Computed values

| compound | space group | system | functional | remark | result | experimental value |
|---|---|---|---|---|---|---|
| Al | - | - | PBEsol+D3 | - | density of states N(E) averaged over approximately E_F ± 0.2 eV 0.379 states/eV per atom; average Fermi velocity 14.87 10⁵ m/s; polarization-averaged intraband plasma energy 12.40 eV; directionally averaged resistivity–mean free path product 5.048 10⁻¹⁶ Ω m² | plasma energy = 14.76 eV (Drude fit to measurements, epsilon infinity taken as 1), product of resistivity and mean free path = 7.6 10⁻¹⁶ Ω m² (single crystal, by Fuchs' model, residual resistivity against thickness) |
| tetragonal Ca1 Mg1 S2 | P4/mmm | - | PET-OMAD-S (machine-learned potential) | - | bulk elastic modulus 67 GPa | - |
| K3H2F | Immm | at 3 GPa | LDA | - | computed E_g 3.50 eV | - |
| cubic Co1 Mg1 Ru1 Ta1 | F-43m | on the lattice of TaRuCoZn | r2SCAN+rVV10 | - | computed E_g 0.00 eV | - |
| rhombohedral Rh | R-3m | - | PET-OMAD-S (machine-learned potential) | - | G_VRH 154.2 GPa; Young's modulus (Voigt–Reuss–Hill average) 392.5 GPa; structural energy difference ΔE relative to the fcc phase 18.02 meV atom⁻¹; VRH Poisson's ratio 0.272; speed of sound (longitudinal, polycrystalline) 6.236 km/s; polycrystalline transverse sound velocity 3.488 km/s | Rh (Fm-3m): shear modulus = 149 GPa, Young's modulus = 372 GPa (298 K), transverse speed of sound = 3470 m/s; Rh (fcc, Fm-3m): Poisson's ratio = 0.26, longitudinal speed of sound = 6190 m/s (293 K) |
| monoclinic Pb1 Se4 Sn2 Zn1 | C2/m | - | PBEsol | - | atomic volume 24.9 Å³ per atom | - |
| tetragonal Mg1 P1 Rb1 | P4/nmm | - | r2SCAN | - | unit-cell parameter a 4.492 Å; lattice parameter c 7.942 Å; density 2.917 g/cm3; avg. NN distance r_NN 2.923 Å | - |
| triclinic Cu1 Lu3 O6 | P-1 | +3% uniaxial strain along [100] | HSE06 | - | unit-cell parameter a 3.577 Å; b lattice parameter 5.297 Å; lattice parameter c 6.719 Å; density 9.154 g/cm3; avg. NN distance r_NN 2.005 Å; smallest first-neighbour distance of oxygen 1.823 Å | - |
| rhombohedral H5 K1 Rb4 | R-3m | - | BEEF-vdW | without LO-TO splitting | maximum zone-center phonon frequency (no LO-TO splitting) 726 cm-1 | - |
| trigonal Au2 Ga1 In1 Zn1 | P3m1 | - | PET-MAD-S 1.6 (machine-learned potential) | - | lowest zone-centre optic mode frequency (negative when imaginary) 30.23 cm-1 | - |
| tetragonal As2 Eu1 I1 O4 | P4/mmm | - | r2SCAN | - | magnetization M 0.77 Bohr magnetons per atom | - |
| triclinic Hg2 Mn1 S2 Se2 Zn1 | P1 | -1.5% biaxial strain in the (001) plane | PBEsol | - | magnetization M 0.00 Bohr magnetons per atom | - |
| tetragonal Ag2 Sc3 Zn1 | P4/mmm | - | AM05 | - | computed E_g 0.00 eV | - |
| Mg3ZnSe4 | I-42m | - | PBEsol | - | E_form -1.07 eV per atom | - |
| tetragonal Ga1 Li1 S4 Zn2 | I-42m | at 15 GPa | r2SCAN | - | unit-cell parameter a 5.146 Å; lattice parameter c 10.06 Å; density 4.183 g/cm3; avg. NN distance r_NN 2.201 Å; smallest first-neighbour distance of sulfur 2.190 Å; longest S bond length in the first coordination shell 2.228 Å | - |
| monoclinic S5 Ta2 | C2/m | - | r2SCAN | - | average nearest-neighbor distance at the 2-coordinate S site 2.358 Å | - |
| orthorhombic Cd6 S5 Se1 | C222 | - | PBEsol | doubtful | static dielectric constant κ 10.2 | - |
| tetragonal Ag1 Sc2 Zn1 | P4/mmm | - | r2SCAN | - | density of states N(E) averaged over approximately E_F ± 0.2 eV 0.664 states/eV per atom; average Fermi velocity 3.473 10⁵ m/s; polarization-averaged intraband plasma energy 3.969 eV; in-plane Drude plasma frequency 4.266 eV; Drude plasma energy ħω_p along the c axis 3.296 eV; directionally averaged resistivity–mean free path product 13.88 10⁻¹⁶ Ω m² | - |
| trigonal Ga3 In3 N8 Y2 | P3m1 | - | PET-OMAD-S (machine-learned potential) | - | atomic volume 14.5 Å³ per atom | - |
| tetragonal Nb1 Ru3 | I4/mmm | - | r2SCAN | - | atomic volume 14.6 Å³ per atom | - |
| hexagonal Ge1 Hf1 N1 Zr1 | P-6m2 | - | HSE06 | doubtful: it includes the strain energy of another functional's geometry | E_form -1.20 eV per atom | - |
| LuZn2In | Fm-3m | - | PET-OMat-S (machine-learned potential) | - | lowest zone-centre optic mode frequency (negative when imaginary) 103.9 cm-1 | - |
| orthorhombic In5 P4 Sb1 | Imm2 | - | SG4 | - | E_form -0.10 eV per atom | - |
| tetragonal Cu4 Ru1 | I4/mmm | - | r2SCAN | - | unit-cell parameter a 2.541 Å; lattice parameter c 18.51 Å; density 9.871 g/cm3; avg. NN distance r_NN 2.531 Å | - |